Ta4SnC2As (P-6m2) was studied in DFT-r2SCAN, where its lattice parameter a equals 3.299 Å, its c equals 12.71 Å, its ρ_calc equals 13.05 g/cm3, its mean distance to the closest neighbouring atom equals 2.354 Å and its shortest interatomic distance equals 2.190 Å.
BaSbO3 (R-3) was studied in vdW-DF-C09, where its theoretical band gap equals 0.4 eV. In the lab, BaSbO3 (breathing-distorted cubic perovskite, Fm-3m) shows a smallest direct gap of 2.54 eV (powder, 300 K, diffuse reflectance spectroscopy).
A Pb atom occupying an In lattice site (PbIn) in Y3Rh2AgIn3 (P-62m) (doped with 16.7% lead) was studied in DFT-r2SCAN, where its lattice parameter a equals 7.726 Å, its c equals 3.816 Å, its average distance from the dopant site to its 4 nearest neighbors equals 2.879 Å and its per-atom volume change ΔV/V_0 equals 0.685 %.
A Pt atom occupying a Si lattice site (PtSi) in sinoite (disilicon dinitride oxide) (sublattice concentration 1/16) was studied in evGW@r2SCAN (remark: doubtful), where its theoretical largest E_g near the Fermi energy equals 3.348 eV.
A neutral missing S atom (VS) in Al2S3 (aluminum sulfide) (R-3) (70-atom supercell) was studied in DFT-HSE06, where its theoretical largest E_g near the Fermi energy equals 2.138 eV and its theoretical energy gap between occupied and unoccupied states equals 2.138 eV. Measurements on undoped Al2S3 (P61) find a band gap of 4.1 eV.
SnAg (P63/mmc) was studied in DFT-r2SCAN, where its V/N equals 23 Å³/atom.
A neutral missing Te atom (VTe) (next to 1 Cd, 1 Hg and 2 Zn) in CdHgZn2Te4 (Amm2) (32-atom host supercell, chemical potentials taken from the elemental phases) was studied in DFT-r2SCAN, where its formation energy equals 1.9 eV.
ScHf5N5 (P-1) was studied in DFT-HSE06, where its near-Fermi-level density of states (DOS, window half-width ≈ 0.4 eV) equals 0.260 states/eV per atom.